DFT results

HSE06@PBE gives rhombohedral WHfLi$_{2}$O$_{6}$ in #146 a calculated widest gap near the Fermi level of 4.864 eV and a calculated gap between filled and empty levels of 4.864 eV. r2SCAN predicts that orthorhombic PtSi in Pnma has a density of states within about 0.2 eV of the Fermi level of 0.229 states/eV per atom. LDA predicts that Al$_{Ni}$ in tetragonal NiPt$_{2}$Fe in #123 (25% Al) has a density of states within about 0.4 eV of the Fermi level of 1.085 states/eV per atom, a spin polarisation near the Fermi level of -20.87 %, a net spin moment of the cell of 14.5 μB and a largest spin moment on one atom of 2.853 μB. PBEsol predicts that the point defect Li(i)⁰ in indium gallium aluminum oxide In2GaAlO6 in P-6m2 (30-atom supercell) has a largest shift of a host atom of 0.146 Å. PET-OMat-S (machine-learned potential) gives Au2CuSn3 in P-31m a shear modulus (Hill average) of 21.66 GPa, a Young's modulus (Hill average) of 59.16 GPa, an elastic constant C11 of 90.68 GPa, an elastic constant C12 of 61.02 GPa, an elastic constant C13 of 56.42 GPa and an elastic constant C33 of 141.4 GPa. LDA predicts that D0a AlCu$_{3}$(100) surface (4.2 Å film) (remark: doubtful: it includes the strain energy of another functional's geometry) has a surface energy of 1.65 J/m². LDA predicts that the (001) surface of PtSn4 in Ccce (9.6 Å film) has a calculated band gap of 0.00 eV. Measurements on bulk PtSn4 (orthorhombic PtSn4 type, Ccce) find a band gap of 0 eV (metallic, no gap). HSE06 gives Al$_{i}$[0] in trigonal Al$_{2}$NP in #156 (36-atom cell) a calculated widest gap near the Fermi level of 0.951 eV and a calculated gap between filled and empty levels of 0.000 eV. MACE-MPA-0 (machine-learned potential) gives orthorhombic Al$_{3}$Pt$_{2}$Nb(110) surface in #26 (3.7 Å film) a surface energy of 1.76 J/m². WC gives monoclinic Pd$_{2}$Pt$_{2}$GeSi$_{3}$ in #6 a density of states within about 0.4 eV of the Fermi level of 0.263 states/eV per atom. HSE06 gives LiCuIn2F8 in C2/m (remark: doubtful: it includes the strain energy of another functional's geometry) an energy of mixing from CuInF4 and LiInF4 in the C2/m structure of 10.79 meV/atom. PBE predicts that orthorhombic Ti$_{2}$SiGe in #47 has a lattice constant a of 3.665 Å, a lattice constant b of 3.790 Å and a lattice constant c of 4.447 Å.